MgMoN₂ (P6₃/mmc), ε_[112̄0] = +0.5%, uniaxial by LDA → me* 0.58 m₀
Ba₂MnB₂O₆ (C2/m), antiferromagnetic order between adjacent (001) planes by MS1 → highest spin magnetic moment among all atomic sites 4.575 μ_B, ΔE vs. FM start -10.62 meV per Mn atom
C₁₄H₁₂F₄I₂N₂ (P2₁/c) by LDA → formation energy from the elements -0.37 eV/atom
Ni₉InSn₂ (P4/mmm) by PBEsol → near-Fermi-level density of states (DOS, window half-width ≈ 0.4 eV) 1.032 states/eV per atom, electron spin polarization in an energy window around EF -7.40 %, highest spin magnetic moment among all atomic sites 0.104 μ_B
Au₂AsPSe₈ (P4̄) by r2SCAN (remark: doubtful: the gap is so narrow that the bands may be crossed or inverted) → calculated direct gap Eg,dir 0.201 eV
PtPd₆Cu (P4/mmm) by PET-OMat-S (machine-learned potential) → shear modulus (VRH average) 45.22 GPa, Young's modulus (Voigt–Reuss–Hill average) 124.7 GPa, elastic tensor component C11 203.1 GPa, elastic tensor component C12 163.5 GPa, elastic tensor component C13 153.6 GPa, elastic tensor component C33 200.1 GPa
In₃Al₃P₄As₂ (P3m1) by DD-r²SCANH → calculated E_gap 1.86 eV
μ-Nb6Co7 (R-3m) by PET-OMat-S (machine-learned potential) → V/N 13.8 Å3/atom
Fe3Sn2Ge (P6/mmm), spins up-up-down by PBEsol (remark: doubtful) → net magnetic moment μ 0.01 μ_B/atom
AgSbTe2 (Amm2) by PET-MAD-S 1.6 (machine-learned potential) → relative energy E_rel (reference: Cmmm structure) 0.95 meV atom⁻¹
Cd₄In₂AsPN₈ (Pm) by M11 → calculated direct gap Eg,dir 6.651 eV
LaInS₂ (R3̄m), at 1 GPa by TM → me* 1.04 m₀
CuMoO4 (Cmcm) by PBEsol → formation energy from the elements -1.47 eV/atom; vs expt.: CuMoO4 (P-1): formation enthalpy -225 kcal/mol (298 K)
Ba₂LuWO₆ (P4/mmm) by PBEsol → compression modulus 151 GPa
rhombohedral bismuth selenide (R3̄m), ε_[11̄00] = +1.5%, uniaxial by PET-OMat-S+D3(BJ) (machine-learned potential) → V/N 28.5 Å3/atom; vs expt.: unstrained Bi2Se3 (R-3m): volume 28.38 Å³/atom (diffraction)
Ca₂CoZnO₂S₂ (P3m1) by CHGNet 0.3.0 (machine-learned potential) → elastic tensor component C44 16.73 GPa, Poisson's ratio (Voigt–Reuss–Hill average) 0.364, polycrystalline P-wave velocity 4.680 km s⁻¹, speed of sound (shear waves, polycrystal) 2.165 km s⁻¹, Debye characteristic temperature from elastic data 280.8 K